Computed values

Formula & Space group & System & observed & Functional & Remark & Result \\
\hline
zinc-blende Si$_{0.5}$Ge$_{0.5}$ & F$\bar{4}$3m, No. 216 & - & - & GFN1-xTB (tight binding) & - & K$_{0}$ 76 GPa \\
ordered Mg$_{3}$Sb$_{1.5}$As$_{0.5}$ & R$\bar{3}$m, No. 166 & - & - & DFT-PBEsol & doubtful: the cell and its end members may not have kept one structure & E$_{mix}$ (ref. Mg$_{3}$As$_{2}$ and Mg$_{3}$Sb$_{2}$, both Pn$\bar{3}$m) 3.697 meV atom⁻¹ \\
Hf3ZrO8 & Pmm2 & neutral O vacancy (site 6 of 6), 24-atom cell, from the pure elements & - & DFT-PBEsol & doubtful: it includes the strain energy of another functional's geometry & E$_{f}$ 6.23 eV \\
Pt3Pd2 & C2/m & Ni substituting for Pd, 1 in 12 & - & DFT-PBE & - & net spin magnetic moment per cell 2.395 Bohr magnetons; largest single-site spin moment (m$_{max}$) 0.778 Bohr magnetons \\
(11$\bar{2}$0)-oriented ordered Cd$_{0.5}$Mg$_{0.5}$S$_{0.5}$Te$_{0.5}$ surface & P3m1, No. 156 & 6.5 Å film & - & GLLB-SC & - & calculated lowest direct bandgap 3.792 eV \\
MoGeSi & I4mm & (110) surface, 4.6 Å film & - & DFT-PBEsol & - & electron work function 4.31 eV \\
Sn2PbS3 & P-3m1 & (10-10) surface, 3.6 Å film & - & PET-MAD-S 1.6 (machine-learned potential) & - & E$_{surf}$ 0.39 J/m^2 \\
(11$\bar{2}$0)-oriented ordered Sn$_{0.5}$Ge$_{0.25}$Si$_{0.25}$ surface & P3m1, No. 156 & 8.6 Å film, hydrogen-capped & - & DFT (LDA) & doubtful: it includes the strain energy of another functional's geometry & γ (relative to bulk and molecular H$_{2}$) 0.032 J/m^2 \\
beta-silicon nitride & - & Ga$_{\mathrm{Si}}$ center, 8.33% Ga & - & DFT-PBEsol & doubtful: the moment doesn't fit the electron count, so bands are partly filled on this k-mesh & net spin magnetic moment per cell 0.727 Bohr magnetons; largest single-site spin moment (m$_{max}$) 0.138 Bohr magnetons \\
Ge5C3 & P-43m & N substituting for C, 8.33% N & - & GFN1-xTB (tight binding) & - & calculated E$_{LUMO}$ − E$_{HOMO}$ 0.000 eV \\
(100)-oriented NiPdSi$_{2}$ surface & P2$_{1}$, No. 4 & 13.6 Å film & - & DFT-PBEsol & - & N(E) within ~0.2 eV of E$_{F}$ 0.362 states/eV per atom \\
InZr$_{2}$C MAX phase & P6$_{3}$/mmc, No. 194 & Va$_{\mathrm{In}}$ (q = 0) center, 32-atom cell & - & DFT-PBEsol & - & average nearest-neighbor outward relaxation at the defect site -0.002 Å; maximum host-atom displacement Δr$_{max}$ 0.029 Å \\
rhombohedral bismuth ferrite & - & - & - & DFT-PBE & doubtful & calculated max. energy gap near E$_{F}$ 1.141 eV; calculated E$_{LUMO}$ − E$_{HOMO}$ 1.141 eV \\
ordered Mg$_{0.5}$Zn$_{0.5}$SiO$_{3}$ & R3, No. 146 & Ga$_{\mathrm{Si}}$ center (site 2 of 2), 12.5% Ga & - & DFT-PBE & - & lattice constant a 4.839 Å; length of lattice vector c 13.86 Å; mean distance between the dopant and its 6 nearest neighbours 1.978 Å; atomic volume change ΔΩ/Ω$_{0}$ 1.867 % \\
AuAg$_{3}$Mg$_{4}$ & Im$\bar{3}$m, No. 229 & - & - & PBE+D4 & - & K$_{0}$ 74 GPa \\
aluminum tantalate (AlTaO$_{4}$) & Pbcn, No. 60 & - & volume 10.06 Å³/atom (diffraction) & DFT (r2SCAN) & - & atomic volume 10.0 Å³ per atom \\